{"formula": "K3RbCdP2", "sg": "R3m, No. 160", "xc": "DFT-PBEsol", "remark": "doubtful", "ε(0)": 8.5}
{"formula": "ZrV3C4", "sg": "R-3m, No. 166", "xc": "DFT (r2SCAN)", "a [Å]": 3.040, "lattice constant c [Å]": 29.61}
{"formula": "Rh2Pd(100) surface", "sg": "I4/mmm, No. 139", "case": "d_slab = 6.7 Å", "xc": "r2SCAN+SOC", "electronic DOS in a window of about ±0.2 eV centered on the Fermi energy [states/eV per atom]": 1.958}
{"formula": "RuNiCuAl3", "sg": "P3m1", "case": "neutral Ni-on-Ru antisite, 36-atom cell, from the pure elements", "xc": "DFT-PBEsol", "formation energy E_f [eV]": -0.25}
{"formula": "RbKAuP", "sg": "Ama2, No. 40", "case": "Si substituting for P, 1 of 8 replaced", "xc": "TM", "remark": "doubtful: it includes the strain energy of another functional's geometry", "ΔE_sub [eV]": 1.65}
{"formula": "Sr2ScO3F", "sg": "P4/nmm, No. 129", "xc": "r2SCAN+D3(BJ)-ATM", "remark": "doubtful: it includes the strain energy of another functional's geometry", "heat of formation [eV/atom]": -3.62}
{"formula": "tetragonal SrTiO3", "sg": "I4/mcm, No. 140", "xc": "DFT-PBEsol", "calculated maximum bandgap in the neighbourhood of the Fermi energy [eV]": 1.919, "calculated HOMO-LUMO gap [eV]": 1.919, "experiment": "band gap 3.25 eV (perovskite, single crystal, 8 K, time-gated photoluminescence)"}
{"formula": "Co2NiCuAl4", "sg": "Amm2, No. 38", "case": "In substituting for Al (site 1 of 2), 1 of 16 replaced", "xc": "hybrid DFT (HSE06)", "electronic DOS in a window of about ±0.4 eV centered on the Fermi energy [states/eV per atom]": 0.261}
{"formula": "Cd3ZnSn2O8", "sg": "Pm, No. 6", "case": "neutral Zn antisite on the Sn site (site 2 of 2), supercell of 28 atoms", "xc": "hybrid DFT (HSE06)", "calculated maximum bandgap in the neighbourhood of the Fermi energy [eV]": 0.988, "calculated HOMO-LUMO gap [eV]": 0.000, "total spin moment per cell [μ_B]": 2, "largest atomic spin magnetic moment [μ_B]": 0.349}
{"formula": "Ni3AuInBi", "sg": "P3m1", "case": "neutral Ni vacancy (next to 3 Au, 3 Bi, 2 In and 6 Ni), 36-atom cell, from the pure elements", "xc": "hybrid DFT (HSE06)", "remark": "doubtful: it includes the strain energy of another functional's geometry", "formation energy E_f [eV]": -0.38}
{"formula": "GeS2", "sg": "P4_2/nmc, No. 137", "case": "Sn substituting for S, 1 of 16 replaced", "xc": "rev-vdW-DF2", "ΔE_sub [eV]": 1.05}
{"formula": "BaSrHfNbO6", "sg": "F-43m, No. 216", "case": "N substituting for O, 1 of 24 replaced", "xc": "SevenNet-0 (machine-learned potential)", "ΔE_sub [eV]": 2.43}
{"formula": "perovskite YTiO3", "sg": "Pnma", "xc": "HLE16", "largest atomic spin magnetic moment [μ_B]": 1.004, "experiment": "ordered moment 0.77 μB (powder, for Ti, low temperature, neutron diffraction)"}
{"formula": "Ca3Pt6PdB2", "sg": "C2/m, No. 12", "case": "neutral B-site vacancy, supercell size: 36 atoms, reference: pure elements", "xc": "r2SCAN+SOC", "remark": "doubtful: it includes the strain energy of another functional's geometry", "formation energy E_f [eV]": 1.13}
{"formula": "Ag3Hg2In3Te8", "sg": "P-4, No. 81", "case": "Cd substituting for Hg (site 1 of 2), 1 of 4 replaced", "xc": "DFT-PBEsol", "calculated HOMO-LUMO gap [eV]": 0.000}
{"formula": "MgSn4Se5", "sg": "C2/m, No. 12", "case": "Ge substituting for Sn (site 2 of 2), 1 of 12 replaced", "xc": "DFT (r2SCAN)", "remark": "doubtful: a reported test of magnetic order or of stability may not show what is said of it", "doped-site bond distance d_avg, averaged over the 6 nearest neighbours [Å]": 2.992}
{"formula": "NiAgBi2", "sg": "P-3m1", "xc": "DFT (r2SCAN)", "a [Å]": 4.299, "lattice constant c [Å]": 5.642, "calculated density [g cm⁻³]": 10.75, "mean nearest-neighbour (NN) spacing [Å]": 2.757, "shortest interatomic distance [Å]": 2.736}
{"formula": "La2Y4Sn3O2(101) surface", "sg": "I4/mmm, No. 139", "case": "d_slab = 4.6 Å", "xc": "MS1", "workfunction [eV]": 2.62}
{"formula": "L21 ZrCo2Al(110) surface", "case": "d_slab = 6.4 Å", "xc": "SevenNet-l3i5 (machine-learned potential)", "surface energy [J/m^2]": 1.68}
{"formula": "MgNiP", "sg": "P6_3/mmc, No. 194", "case": "Se substituting for P, 1 of 8 replaced", "xc": "DFT-PBEsol", "ΔE_sub [eV]": 0.16}
{"formula": "BaIr4In6", "case": "(001) slab, slab thickness of about 10 Å, indexed in the ordered cell, In atoms nearest the surface replaced with Ga", "xc": "DFT (r2SCAN)", "workfunction [eV]": 3.85}
{"formula": "Zr3S2Se4", "case": "2D slab", "xc": "HISS", "calculated maximum bandgap in the neighbourhood of the Fermi energy [eV]": 1.770, "calculated HOMO-LUMO gap [eV]": 1.770}
{"formula": "RbKAg2Te2", "sg": "P-3m1, No. 164", "xc": "MACE-MPA-0 (machine-learned potential)", "cell volume per atom [Å^3/atom]": 34.8}
{"formula": "Bi2InSe4Cl", "sg": "C2/m", "case": "neutral Se vacancy (next to 1 Bi and 2 In), 24-atom cell", "xc": "DFT-PBEsol", "mean outward displacement of first-shell atoms from the defect site [Å]": 0.439, "greatest distance moved by any host atom [Å]": 0.455}